Computed values

crystal & symmetry & expt. & method & volume per atom [A^3/atom] \\
\hline
SrO₂ & I4/mmm & volume = 13.76 Å³/atom (diffraction) & PBE+D3 & 14.4 \\